Simulation summary

CHGNet 0.3.0 (machine-learned potential) predicts that anticotunnite Mg2Ge (-0.8% equibiaxial strain in (001)) has a volume of 20.4 A^3/atom.
WC gives SrZrSbPO8 (space group Cm, monoclinic) (remark: doubtful: it includes the strain energy of another functional's geometry) a ΔHf of -2.38 eV per atom.
HSE06+D3(BJ) gives Zr2VS4Te2 (space group Cm, monoclinic) (+4.5% [010]/[001] shear strain) a calculated E_gap of 0.00 eV.
AM05 gives wurtzite ZnTe (-1% strain applied along the [11-20] axis) a hole effective mass (harmonic mean over directions) of 0.238 mₑ, an E(ε) − E(0) of 0.594 meV atom⁻¹ and a uniaxial stress σ (positive in tension) of -0.675 GPa. Experimentally, unstrained ZnTe (phase not stated) has a hole mass of 0.6 m_e (300 K, zincblende and wurtzite not distinguished).
M06-2X gives RbClF (space group I4/mmm, tetragonal) a calculated E_gap of 7.90 eV.
r²SCAN+SOC gives Sc3In5 (space group Cmmm, orthorhombic) a ΔHf of -0.48 eV per atom.
DFT (r2SCAN) predicts that MoTa2Nb4 (space group C2/m, monoclinic) (external pressure of 9 GPa) has a mean density of states in a window of roughly ±0.2 eV centred on EF of 1.044 states/eV per atom.
PET-OMat-S (machine-learned potential) gives Co5Cu (space group P2/m) a volume of 11.0 A^3/atom.
MACE-MPA-0 (machine-learned potential) predicts that CoPtTi2Si4 (space group Pm, monoclinic) (remark: doubtful: it relaxed to a cell whose proportions differ from the given one's by over 8%; without LO-TO splitting) has a highest phonon wavenumber at q = 0 (without LO–TO splitting) of 337 cm⁻¹.
PET-OMat-S (machine-learned potential) predicts that ScPd2 (space group Fd-3m) has a volume of 17.6 A^3/atom.
optB88-vdW predicts that TaWN2 (space group P-6m2) (remark: without LO-TO splitting) has a highest phonon wavenumber at q = 0 (without LO–TO splitting) of 543 cm⁻¹.
DFT-LDA gives MnAu5Sb (space group P4/mmm, tetragonal) a mean density of states in a window of roughly ±0.2 eV centred on EF of 0.464 states/eV per atom, a spin polarization around the Fermi energy of -22.27 %, a GH of 27.82 GPa, a Young's modulus (Voigt–Reuss–Hill average) of 78.09 GPa, an elastic tensor component C11 of 160.4 GPa and an elastic tensor component C12 of 130.2 GPa.
DFT (r2SCAN) gives VNiSi (space group Pnma, orthorhombic) (-1% equibiaxial strain in (010)) a unit cell dimension a of 5.915 Å, a cell length b of 3.535 Å, a c-axis lattice parameter of 6.817 Å, a density of 6.417 g/cm^3, an average nearest-neighbor distance of 2.323 Å and a shortest bond length from Si to its first coordination sphere of 2.241 Å. In the lab, VNiSi (Pnma) shows a = 5.956 Å (powder, Guinier X-ray diffraction, on the paper's own axes).
DFT (r2SCAN) predicts that V3HfCN3 (space group P4/mmm, tetragonal) (at the lattice parameters of Ti3HfCN3) has an average nearest-neighbor distance of 2.167 Å and a mean distance d_avg of the 6 nearest atoms from the V site of 2.174 Å.
DFT (PBEsol) gives Sn2Si6C7Ge (space group R3m) a mean density of states in a window of roughly ±0.4 eV centred on EF of 0.103 states/eV per atom.
rVV10 gives HfPd2Se6 (space group C2/m) (-2% biaxial strain in the (010) plane) a volume of 23.2 A^3/atom.
MGGAC predicts that LaSnTe3 (space group P-31m, trigonal) has an electron effective mass m* of 0.62 mₑ.
PET-OMAD-S (machine-learned potential) predicts that CsCaBiBr6 (space group P-31c, trigonal) has a GH of 2.25 GPa, a Young's modulus (Voigt–Reuss–Hill average) of 6.12 GPa, a maximum zone-centre vibrational frequency of the computational cell of 217.5 cm⁻¹, a ΔE vs. P312 order of -0.055 meV atom⁻¹, a polycrystalline Poisson's ratio ν (Hill average) of 0.360 and a vL (polycrystal) of 1.645 km s⁻¹.
DFT (PBEsol) predicts that ScPt2Ga (space group P4/mmm, tetragonal) has a ΔHf of -0.95 eV per atom.
hybrid DFT (HSE06) gives Ir3Co (space group I4/mmm, tetragonal) (-2% strain applied along the [001] axis) a calculated E_gap of 0.00 eV.
r²SCAN+D3(BJ) predicts that C4H5BrClN3 (space group P-1, triclinic) has a volume of 11.8 A^3/atom. When it is measured, the volume is 11.97 Å³/atom (158 K, diffraction).
SOGGA gives AgNCO (space group Cm, monoclinic) (remark: doubtful: it includes the strain energy of another functional's geometry) a ΔE vs. Cmcm order of 25.55 meV atom⁻¹.
DFT (r2SCAN) gives ZrCuAl (space group Imma, orthorhombic) a unit cell dimension a of 5.160 Å, a cell length b of 5.245 Å, a c-axis lattice parameter of 7.202 Å, a density of 6.193 g/cm^3 and an average nearest-neighbor distance of 2.713 Å.
DFT-LDA predicts that Pb3SnSe3Te (space group Amm2, orthorhombic) has a ΔHf of -0.45 eV per atom.
DFT (PBEsol) predicts that Pd4InGa5 (space group Cm, monoclinic) has a ΔHf of -0.54 eV per atom.
MACE-MPA-0 (machine-learned potential) gives PdRuSi2 (space group P4mm) a volume of 13.7 A^3/atom.
MACE-MPA-0 (machine-learned potential) gives ScZr8 (space group P6/mmm, hexagonal) a bulk modulus of 90 GPa.
OFR2 gives AgNaIn2S4 (space group I-42m, tetragonal) (remark: doubtful) a hole effective mass (harmonic mean over directions) of 0.583 mₑ.
PET-MAD-S 1.6+D3(BJ) (machine-learned potential) gives C2H8AtN (space group C2/m) (remark: doubtful: it relaxed to a cell whose proportions differ from the given one's by over 8%; without LO-TO splitting) a highest phonon wavenumber at q = 0 (without LO–TO splitting) of 3197 cm⁻¹.
DFT (PBEsol) gives U2RhCd8 (space group P4/mmm, tetragonal) a ΔHf of 0.22 eV per atom.
AM05 gives CaReF6 (space group R-3m, rhombohedral) a maximum local spin moment of 1.403 Bohr magnetons.
DFT (PBEsol) predicts that Ca2MnS3 (space group C2/m, monoclinic) (external pressure of 6 GPa) has an electron effective mass m* of 0.57 mₑ.